Formula  Space group  Functional  Remark  Result  observed
orthorhombic cobalt vanadium oxide (CoVO3)  Cmcm  r2SCAN+U  -  largest atomic moment 2.52 μB; magnetisation 0.66 T; lead of parallel spins over the best other order 6 meV per magnetic atom  -
monoclinic iron tin iodide (Fe2SnI8)  C2/m  r2SCAN+rVV10  -  largest atomic moment 3.64 μB; magnetisation 0.00 T; lead of parallel spins over the best other order -42 meV per magnetic atom  -
UNi4Si  Cmmm  r2SCAN meta-GGA  -  largest atomic moment 1.83 μB; magnetisation 0.00 T; size of the spin polarisation at Fermi level 0.0 %; lead of parallel spins over the best other order -27 meV per magnetic atom  -
monoclinic lithium cobalt iron oxide (Li2CoFe3O6)  C2/m  r2SCAN+U  the magnetic order is undecided  largest atomic moment 3.98 μB; magnetisation 1.14 T; lead of parallel spins over the best other order -44 meV per magnetic atom  -
D03-ordered triiron aluminide  -  r2SCAN meta-GGA  -  largest atomic moment 2.64 μB; magnetisation 1.79 T; size of the spin polarisation at Fermi level 70 %; lead of parallel spins over the best other order 121 meV per magnetic atom  ordered moment 1.46 μB (for Fe, Fe II site, average), saturation magnetisation 1.1 T (293 K)
orthorhombic cesium cobalt oxide (CsCoO2)  Cmcm  r2SCAN meta-GGA  -  largest atomic moment 1.56 μB; magnetisation 0.00 T; lead of parallel spins over the best other order -116 meV per magnetic atom  CsCoO2 (Cmce): ordered moment 2.628 μB (for Co, 300 K, neutron powder diffraction)
rhombohedral Co-Ni-Pt compound CoNi3Pt4  R-3m  r2SCAN meta-GGA  -  largest atomic moment 2.15 μB; magnetisation 0.61 T; size of the spin polarisation at Fermi level 41 %; lead of parallel spins over the best other order 104 meV per magnetic atom  -
rhombohedral NiF3 (nickel(III) fluoride)  R-3  r2SCAN+U  -  largest atomic moment 1.68 μB; magnetisation 0.27 T  -
tetragonal Ca2MnO3Cl  P4/nmm  r2SCAN meta-GGA  -  largest atomic moment 3.03 μB; magnetisation 0.00 T; lead of parallel spins over the best other order -25 meV per magnetic atom  -
orthorhombic cesium neptunium selenide (CsNp2Se6)  Immm  r2SCAN meta-GGA  -  largest atomic moment 3.45 μB; size of the spin polarisation at Fermi level 100 %  -
orthorhombic Mo2O3 (dimolybdenum trioxide)  Pbcn  r2SCAN+U  -  largest atomic moment 1.69 μB; magnetisation 0.00 T  -
tetragonal vanadium iron zinc carbide (VFe4Zn3C)  P4/mmm  DFT (PBE)  -  largest atomic moment 1.83 μB; magnetisation 0.00 T; size of the spin polarisation at Fermi level 0.0 %; lead of parallel spins over the best other order -26 meV per magnetic atom  -